Simulation summary

As measured, bulk O3TiZn (R-3) has a band gap of 3.1 eV.
Task: estimate the HSE06 result for the orthorhombic O$_{3}$TiZn(010) surface (space group Pna2$_{1}$) (d$_{slab}$ = 5.1 Å).
Answer: calculated band gap 4.5 eV

Q: What does LDA give for the rhombohedral N$_{2}$SiTi(11-20) surface (space group R-3m) (d$_{slab}$ = 5.6 Å)?
A: The calculated band gap is 0.0 eV.

Q: What does LDA give for a two-dimensional crystal of trigonal Ge$_{2}$S$_{3}$Se$_{3}$Sn (space group P31m) (layer count 2) (remark: doubtful: the gap is so narrow that the bands may be crossed or inverted)?
A: The calculated band gap is 0.1 eV.

Q: What does HSE06 give for the (10-10) surface of hexagonal Li3P (space group P63/mmc) (10.9 Å film)?
A: The calculated band gap is 0.9 eV.

Task: estimate the GGA-PBE result for the (010) surface of PtPdSi2 (space group Pmc21) (18.0 Å film).
Answer: calculated band gap 0.0 eV

Q: What does GGA-PBEsol give for the diamond-cubic Ge(111) surface (hydrogen-terminated film, 6.5 Å thick)?
A: The calculated band gap is 0.7 eV.

Task: estimate the HSE06 result for a sheet of Hf3TiS8 (space group P-3m1) (3 layers).
Answer: calculated band gap 1.4 eV

Q: What does PBE+D3 give for a two-dimensional crystal of rhombohedral ordered In$_{0.5}$Ga$_{0.5}$Se$_{0.5}$Te$_{0.5}$ (space group R3m) (layer count 3)?
A: The calculated band gap is 0.7 eV.

As measured, GaTe0.5Se0.5 (alloy, monoclinic, C2/m) has a band gap of 1.8 eV (nanostructure, photoluminescence).
Task: estimate the HSE06@PBE result for rhombohedral ordered GaTe$_{0.5}$Se$_{0.5}$ (space group R3m).
Answer: calculated band gap 0.7 eV

Q: What does r²SCAN give for orthorhombic Cr$_{2}$Si$_{6}$W (space group C222)?
A: The calculated band gap is 0.4 eV.

Q: What does GGA-PBEsol give for hexagonal GePd$_{3}$Si$_{2}$W$_{3}$ (space group P-6)?
A: The calculated band gap is 0.0 eV.

Measurements on GeS (Pnma) find a band gap of 1.8 eV (orthorhombic).
Task: estimate the HSE06@PBE result for orthorhombic GeS (space group Pnma).
Answer: calculated band gap 1.7 eV